When a sheet of InS is calculated with DFT-PBE, the formation energy is -0.52 eV per atom.
We ran MACE-MPA-0 (machine-learned potential) on CdHgZnSe3 in P3m1 and found that its lowest optical phonon at the zone centre (negative if imaginary) is 24.00 cm⁻¹.
When MgCd$_3$Te$_4$ in Cm, No. 8 (ε$_{biax}$ = -1.2% in the (010) plane) is calculated with HSE06@PBE, the theoretical band gap is 1.89 eV.
We ran DFT-PBEsol on CdZnAl$_4$O$_8$ in F-43m, No. 216 and found that its theoretical band gap is 3.20 eV.
When WC-type NbN (external pressure of 3 GPa) is calculated with DFT-PBEsol, the density of states within about 0.2 eV of the Fermi level is 0.119 states/eV per atom, the Drude plasma energy (mean over directions) is 1.709 eV, the resistivity times mean free path, ρλ (mean over directions) is 54.66 10⁻¹⁶ Ω m², the resistivity times mean free path, ρλ (in the basal plane) is 49.01 10⁻¹⁶ Ω m² and the resistivity times mean free path, ρλ (along c) is 71.04 10⁻¹⁶ Ω m². As measured, NbN (Fm-3m) has a plasma energy of 8.89 eV (film, Drude-Lorentz fit to a published dielectric function).
We ran DFT (r2SCAN) on AuInCr4Se8 in F-43m and found that its magnetic moment is 0.86 μB per atom.
We ran DFT (r2SCAN) on NaBaHfBiO$_6$ in F-43m, No. 216 (uniaxial [110] strain of -2.25%, laterally clamped) (remark: doubtful) and found that its electron effective mass is 0.36 electron masses.
When MgTiO$_3$ in I4/mcm, No. 140 is calculated with DFT-PBE, the density is 3.748 g/cm³, the mean distance to the nearest neighbour is 1.999 Å, the lattice constant a is 5.315 Å, the lattice constant c is 7.538 Å and the mean distance from the Mg site to its 12 nearest neighbours is 2.685 Å. In the lab, MgTiO3 (hexagonal, R-3) shows a density of 3.91 g/cm³.
We ran PET-OMat-S (machine-learned potential) on GaAlSb$_2$ in Ima2, No. 46 and found that its volume is 30.1 Å³ per atom.
We ran DFT (LDA) on SiFe2Al in Fm-3m and found that its volume is 10.5 Å³ per atom.
When SnSi$_3$C$_4$ in P-43m, No. 215 is calculated with DFT-PBE, the lowest optical phonon at the zone centre (negative if imaginary) is 217.3 cm⁻¹.
When Zn$_8$S$_5$Se$_3$ in P3m1, No. 156 is calculated with DFT (LDA), the theoretical band gap is 1.24 eV.
When CaZnSeTe in P3m1, No. 156 is calculated with GW (G0W0 from PBE), the theoretical smallest direct gap is 2.471 eV.
We ran PET-OMat-S (machine-learned potential) on Ge$_3$Si$_3$N$_8$ in R-3m, No. 166 and found that its elastic constant C44 is 187.0 GPa.
We ran DFT-PBEsol on hcp V in P6$_3$/mmc, No. 194 and found that its volume is 13.4 Å³ per atom. In the lab, V (Im-3m) shows a volume of 13.72 Å³/atom (diffraction).
We ran DFT (r2SCAN) on WZ InP and found that its bulk modulus is 68 GPa. In the lab, InP (zincblende, F-43m) shows a bulk modulus of 71.1 GPa (300 K, derived from measured elastic constants, ultrasonic wave velocity).
When TaRuO4 in P21/c is calculated with MACE-MPA-0 (machine-learned potential), the shear modulus (Hill average) is 91.00 GPa and the Young's modulus (Hill average) is 243.4 GPa.
We ran r2SCAN+rVV10 on PtS$_2$ in P-3m1, No. 164 (remark: doubtful: it relaxed to a cell whose proportions differ from the given one's by over 8%) and found that its volume is 18.7 Å³ per atom. In experiments on it, the volume is 18.26 Å³/atom (diffraction).
We ran DFT-PBEsol on FeSi in P6/mmm, No. 191 and found that its formation energy is -0.39 eV per atom. When FeSi (P213) is measured, the formation enthalpy is -19 kcal/mol (298 K).
When Al3NPAs in P3m1 (on the lattice of Ga3NPAs) is calculated with DFT-PBE, the mean distance to the nearest neighbour is 2.195 Å and the mean distance from the Al site to its first shell of neighbours is 2.290 Å.
We ran PBE0 on lonsdaleite Si (uniaxial strain ∥ [1-100]: +0.5%) and found that its theoretical band gap is 1.69 eV. When unstrained Si (4-layer polytype, P63/mmc) is measured, the band gap is 1.2 eV (optical transmission).
We ran DFT (r2SCAN) on Li2Sr6SbAsO12 in R-3 (-1.6% biaxial strain in the (11-20) plane) and found that its electron effective mass is 0.46 electron masses.
When α-Ga$_4$GeO$_8$ is calculated with SevenNet-l3i5+D3(BJ) (machine-learned potential), the volume is 11.1 Å³ per atom. Experimentally, it has a volume of 10.84 Å³/atom (diffraction).
When PdMoSe$_4$ in P2/m, No. 10 is calculated with r2SCAN+rVV10, the density is 6.782 g/cm³, the mean distance to the nearest neighbour is 2.525 Å, the lattice constant a is 5.600 Å, the lattice constant b is 3.513 Å, the lattice constant c is 6.453 Å and the β of the conventional cell is 91.82 °.
When CaGa$_2$ZrO$_6$ in R32, No. 155 is calculated with MACE-MPA-0 (machine-learned potential), the volume is 11.1 Å³ per atom.
We ran WC on RuNi$_2$Al in Fm-3m, No. 225 (with the lattice vectors of MnNi$_2$Al) and found that its magnetic moment is 0.20 μB per atom.
We ran DFT-PBEsol on In$_2$PAs in P3m1, No. 156 (P3m1 ordering, 12% unlike pairs) and found that its volume is 26.8 Å³ per atom.
We ran DFT (LDA) on In$_4$GaAlN$_6$ in P3m1, No. 156 (uniaxial strain ∥ [11-20]: -1%) and found that its hole mass (harmonic mean over directions) is 0.164 m_e, its energy relative to the unstrained cell is 0.849 meV/atom and its uniaxial stress, positive in tension is -1.879 GPa.
When delta-WN in P-6m2, No. 187 (uniaxial strain ∥ [11-20]: +0.75%) is calculated with DFT (LDA), the density of states within about 0.2 eV of the Fermi level is 0.514 states/eV per atom and the mean Fermi velocity is 7.004 10⁵ m/s.
We ran vdW-DF2 on Ba$_2$InNbO$_6$ in P4/mmm, No. 123 (under biaxial strain of +1% in the (001) plane, other dimensions fixed) (remark: doubtful) and found that its hole mass (harmonic mean over directions) is 0.684 m_e.
We ran DFT-PBEsol on Ga7N4P3 in R3m (+2% uniaxial strain along [0001]) and found that its mean transverse strain is -0.475 %.
When YSc$_4$AlN$_6$ in Pm, No. 6 (applied [001]–[010] shear of +1.2%) is calculated with DFT-PBEsol, the energy relative to the unstrained cell is 0.724 meV/atom and the shear stress is 1.709 GPa.